Simulation summary

formula & space group & theory & remark & result & expt. \\
\hline
GaI$_{8}$Nb & #63 & r2SCAN+U & - & net moment 0.00 μB/atom & - \\
CoSi$_{2}$Y$_{2}$ & #12 & r2SCAN meta-GGA & the magnetic order is undecided & net moment 0.07 μB/atom & - \\
CuPd$_{2}$Si$_{4}$ & #166 & anisotropic Eliashberg theory in r2SCAN & - & superconducting temperature by anisotropic Eliashberg theory in r2SCAN, with any correction for spin-orbit coupling 7.2 K & - \\
AsBiGa$_{2}$(101) surface & #122 & r2SCAN+rVV10 & - & surface energy 0.79 J/m2 & - \\
tetragonal strontium bismuth tantalate & - & HSE06 hybrid DFT & - & volume 13.4 Å³/atom & volume = 13.85 Å³/atom (diffraction) \\
Bi$_{2}$O$_{2}$S (bismuth oxysulfide) & #58 & r2SCAN+rVV10 & - & energy of formation -1.11 eV/atom & - \\
ferropseudobrookite (iron dititanate) & - & r2SCAN+U & - & lowest optical vibration 101 cm⁻¹ & - \\
Sc2IrGa8 & P4/mmm & r2SCAN+rVV10 & - & net moment 0.00 μB/atom & - \\
Co$_{3}$Ga$_{2}$Ti & #164 & r2SCAN, for the best-conducting or the mean polarisation & above a zero of ε1 at 0.81 eV that is too damped to count & energy of the lowest plasmon for the best-conducting or the mean polarisation 16.64 eV & - \\
Ca$_{4}$O$_{6}$Si & #167 & r2SCAN meta-GGA & - & volume 11.9 Å³/atom & - \\
BiO$_{6}$PtSb & #163 & r2SCAN+rVV10 & - & shear modulus 65 GPa; Young's modulus 171 GPa & - \\
CsF$_{6}$LaPb & #143 & PBE0 & - & static permittivity 17.6 & - \\